{"compound": "orthorhombic EuBiW2O9", "space_group": "Pnma", "method": "optB88-vdW", "volume [Å³/atom]": 14.3, "experiment": "volume = 13.99 Å³/atom (293 K, diffraction)"}
{"compound": "bismuthinite (Bi2S3)", "space_group": "Pnma", "method": "r2SCAN-L", "volume [Å³/atom]": 26.0, "experiment": "volume = 25.36 Å³/atom (diffraction)"}
{"compound": "alpha-K2Hg3Sn2S8", "method": "r2SCAN", "volume [Å³/atom]": 28.4, "experiment": "volume = 27.20 Å³/atom (293 K, diffraction)"}
{"compound": "alpha-CaSiN2", "method": "vdW-DF2", "volume [Å³/atom]": 12.7, "experiment": "volume = 12.11 Å³/atom (150 K, diffraction)"}
{"compound": "RbPb2Cl5", "space_group": "P21/c", "method": "rVV10", "volume [Å³/atom]": 28.4}
{"compound": "Gd3Ga5O12", "space_group": "Ia-3d", "method": "vdW-DF2", "volume [Å³/atom]": 12.9, "experiment": "volume = 11.87 Å³/atom (diffraction)"}
{"compound": "orthorhombic PrLuSe3", "space_group": "Cmcm", "method": "r2SCAN0", "volume [Å³/atom]": 26.3, "experiment": "volume = 25.67 Å³/atom (193 K, diffraction)"}
{"compound": "bowieite (Rh2S3)", "method": "r2SCANh", "volume [Å³/atom]": 15.6, "experiment": "volume = 15.54 Å³/atom (diffraction)"}
{"compound": "C15 NbCr2", "space_group": "Fd-3m", "method": "r2SCAN", "volume [Å³/atom]": 13.8, "experiment": "volume = 14.13 Å³/atom (diffraction)"}
{"compound": "orthorhombic SiP", "space_group": "Cmc21", "method": "MS2", "volume [Å³/atom]": 22.4, "experiment": "volume = 20.64 Å³/atom (293 K, diffraction)"}
{"compound": "cubic Cr3Ir", "space_group": "Pm-3n", "method": "rVV10", "volume [Å³/atom]": 12.9, "experiment": "volume = 12.71 Å³/atom (diffraction)"}
{"compound": "cubic Cr", "space_group": "Im-3m", "method": "rev-vdW-DF2", "volume [Å³/atom]": 11.4, "experiment": "volume = 11.99 Å³/atom (diffraction)"}
{"compound": "triclinic Ag6Mo10O33", "space_group": "P-1", "method": "r2SCAN0", "volume [Å³/atom]": 13.3, "experiment": "volume = 13.71 Å³/atom (diffraction)"}
{"compound": "tetragonal Pt2Si", "space_group": "I4/mmm", "method": "PBEsol", "volume [Å³/atom]": 15.3, "experiment": "volume = 15.49 Å³/atom (diffraction)"}
{"compound": "Ba5In4Te4S7", "space_group": "Imm2", "method": "LAK", "volume [Å³/atom]": 33.7, "experiment": "volume = 31.43 Å³/atom (293 K, diffraction)"}
{"compound": "hexagonal YNiAl", "space_group": "P-62m", "method": "vdW-DF3-opt2", "volume [Å³/atom]": 17.9}
{"compound": "monoclinic Eu2O2(SO4)", "space_group": "C2/c", "method": "r2SCAN0", "volume [Å³/atom]": 12.2, "experiment": "volume = 12.36 Å³/atom (diffraction)"}
{"compound": "TlCl", "space_group": "Pm-3m", "method": "r2SCANh", "volume [Å³/atom]": 28.3, "experiment": "volume = 29.68 Å³/atom (diffraction)"}
{"compound": "PdGa", "space_group": "P213", "method": "LAK", "volume [Å³/atom]": 15.6, "experiment": "volume = 14.68 Å³/atom (295 K, diffraction)"}
{"compound": "hexagonal Ti3AlC2", "space_group": "P63/mmc", "method": "BLYP", "volume [Å³/atom]": 13.2}
{"compound": "tetragonal ErPO4", "space_group": "I41/amd", "method": "r2SCANh", "volume [Å³/atom]": 11.6, "experiment": "volume = 11.73 Å³/atom (diffraction)"}
{"compound": "NaIn(TeO3)2", "space_group": "Pbca", "method": "rVV10", "volume [Å³/atom]": 15.5, "experiment": "volume = 14.96 Å³/atom (298 K, diffraction)"}
{"compound": "cubic Au2HfAl", "space_group": "Fm-3m", "method": "vdW-DF2", "volume [Å³/atom]": 19.6}
{"compound": "rocksalt EuO", "method": "optB86b-vdW", "volume [Å³/atom]": 15.7, "experiment": "volume = 17.01 Å³/atom (diffraction)"}